Calculated properties

With DFT-PBE, we obtain for CaEu₃Pt₄ (Pmm2) a highest magnetic moment on any atom of 6.63 μ_B, a Js of 0.00 T and a modulus of the electron spin polarization P(EF) of 0.0 %.
Calculations on NaLi₂MoF₆ (R3) (start: HSE06) with DFT (HSE06) yield an energy gap Eg of the HSE06 starting point for one-shot GW of 4.60 eV.
Calculations on anti-bixbyite magnesium phosphide with diffusion Monte Carlo on cohesion (with LDA's fixed nodes, against r²SCAN) yield a DMC correction to the cohesive energy of -0.10 eV per atom.
With r²SCAN+rVV10, we obtain for Ba2H2B2O5(OH)2 (C2) a bulk modulus K of 65 GPa.
With r²SCAN+rVV10, we obtain for NaLuHf2O6 (R3) a calculated electronic band gap of 5.20 eV.
With DFT-PBEsol, we obtain for Ba₄CaTl₂Sb (I4/mcm) an average volume per atom of 37.8 Å³/atom.
With r²SCAN+rVV10, we obtain for CsGaTe₂ (C2/c) an average volume per atom of 39.0 Å³/atom. Experimentally, CsGaTe2 (C2/c) has a volume of 38.40 Å³/atom (diffraction).
Calculations on K2Mo4O13 (P-1) with r²SCAN+rVV10 yield a bulk modulus K of 37 GPa.
With DFT-r2SCAN, we obtain for NaCuFe₄O₈ (R3m) a highest magnetic moment on any atom of 3.84 μ_B, a Js of 0.92 T and a lowest energy among non-FM spin configurations, referenced to FM of -139 meV per magnetic atom.
With DFT-HSE06, we obtain for NaGdSiS4 (P21) a formation energy per atom of -1.49 eV per atom.
With DFT-PBE, we obtain for T2-MgAl₂C₂ (P-3m1) a ρ of 2.93 g/cm³, an E_compound − E_competing phases of 3 meV per atom and an atomisation energy per atom of 4.88 eV per atom.
With DFT-r2SCAN, we obtain for BaCo₂S₂ (I4/mmm) (remark: the magnetic order is undecided) a total magnetic moment per atom of 0.80 μB/atom.